First-principles data

| Formula | Space group | Case | expt. | Theory | Remark | Result |
|---|---|---|---|---|---|---|
| monoclinic Ge₁₃Si₃ | Cm | manganese-on-silicon substitution (site 2 of 3), on 1 of 12 sublattice sites | - | LDA | doubtful: it includes the strain energy of another functional's geometry | energy of substitution 2.13 eV |
| Rb2Cu2Mn2TeS3 | C2 | - | - | r2SCAN | not the ground state; doubtful | hole eff. mass (directional harmonic avg.) 0.687 m0 |
| Sc2TeS | R3m | (11-20) surface, 3.8 Å film | - | PET-OMAD-S (machine-learned potential) | - | surface formation energy 0.89 J/m2 |
| Pb8STe7 | P-1 | neutral Te vacancy (site 4 of 4), 32-atom cell, from the pure elements | - | SOGGA | doubtful: it includes the strain energy of another functional's geometry | E_form 2.21 eV |
| rhombohedral BiCrF₆ | R3̄ | neutral vacancy on the bismuth sublattice, supercell of 32 atoms | - | PBEsol | - | average outward relaxation of the first-neighbor shell around the defect 0.168 Å; maximum host-atom displacement 0.176 Å |
| scheelite-type SrMoO4 | I41/a | Hf substituting for Sr, 1 in 4 | - | PBEsol | doubtful: it relaxed to a cell whose proportions differ from the given one's by over 8% | calculated widest band gap in the vicinity of the Fermi level 2.677 eV; calculated E_LUMO − E_HOMO 0.000 eV |
| tetragonal Ir₄Nb₃Zn | P4/mmm | - | - | r2SCAN+D3(BJ)-ATM | - | formation enthalpy -0.52 eV per atom |
| trigonal F₆GeLiRb | P312 | (112̄0) surface, film thickness 10.4 Å | - | HISS+SOC | - | calculated band gap 6.63 eV |
| tetragonal Nb₇O₉Sr | P4/mmm | neutral vacancy on the niobium sublattice (site 2 of 3), 34-atom supercell, referenced to the pure elements | - | MS1 | doubtful: it includes the strain energy of another functional's geometry | E_form 2.72 eV |
| tetragonal Ag₅Cu | P4/mmm | (110) surface, film thickness 6.0 Å | - | HISS | - | electron work function 4.19 eV |
| rhombohedral BiCsSTe | R3m | (112̄0) surface, film thickness 8.7 Å | - | LDA | - | IP 4.16 eV |
| tetragonal AgPd₂Ti₂ | P4/mbm | (100) surface, film thickness 3.7 Å | - | HISS | - | DOS within ~0.2 eV of E_F 0.563 states/eV per atom |
| cubic Mo₃V | Fm3̄m | (110) surface, film thickness 8.7 Å | - | HSE06 | doubtful: it includes the strain energy of another functional's geometry | surface formation energy 3.23 J/m2 |
| monoclinic Lu₂NbO₈Ta | P2 | neutral vacancy on the lutetium sublattice (site 2 of 2), 24-atom supercell, referenced to the pure elements | - | SevenNet-0 (machine-learned potential) | - | E_form 14.16 eV |
| monoclinic AcK₂LaS₄ | P2/m | neutral vacancy on the actinium sublattice, supercell of 32 atoms | - | r2SCAN | - | total magnetization of the cell 3 Bohr magnetons; max. atomic spin moment m_s 0.458 Bohr magnetons |
| monoclinic HfS₂Se₂V | Pm | 2D form, 1 monolayer | - | vdW-DF2 | - | DOS within ~0.2 eV of E_F 0.405 states/eV per atom; degree of spin polarisation around E_F 81.14 %; max. atomic spin moment m_s 1.160 Bohr magnetons |
| monoclinic Ca₂MnO₆Sb | C2/m | arsenic-on-antimony substitution, on 1 of 4 sublattice sites | - | r2SCAN+rVV10 | not the ground state | total magnetization of the cell 16 Bohr magnetons; max. atomic spin moment m_s 3.411 Bohr magnetons |
| CdZn3Se4 | I-42m | - | CdZn3Se4 (alloy, F-43m): band gap 2.46 eV (film, 15 K, photoluminescence) | PBEsol | - | calculated band gap 0.98 eV |
| monoclinic FeSi₂Ti₂ | C2/m | (010) surface, film thickness 3.7 Å | - | HSE06 | - | electron work function 4.47 eV |
| orthorhombic Ge₃N₈SiZr₂ | Imm2 | neutral vacancy on the germanium sublattice (4-fold site), supercell of 28 atoms | - | vdW-DF3-opt2 | doubtful: the cell, or its vacuum, may be too small for this result | calculated widest band gap in the vicinity of the Fermi level 0.608 eV; calculated E_LUMO − E_HOMO 0.000 eV |
| Sc4Ge2O | I4/mmm | Bi substituting for Ge, 1 in 10 | - | r2SCAN | - | cell parameter a 4.156 Å; unit cell dimension c 14.90 Å; average distance from the impurity site to the 9 nearest atoms 3.086 Å; per-atom volume change ΔV/V_0 1.618 % |
| rhombohedral F₃Na | R3̄m | - | - | PBEsol | doubtful | hole eff. mass (directional harmonic avg.) 4.974 m0 |
| orthorhombic Ba₂CaS₃ | Immm | (010) surface, film thickness 12.3 Å | - | r2SCAN | - | surface formation energy 0.35 J/m2 |
| tetragonal IrMgPtSc | P4mm | cadmium-on-magnesium substitution, on 1 of 8 sublattice sites | - | HSE06 | - | DOS within ~0.4 eV of E_F 0.187 states/eV per atom |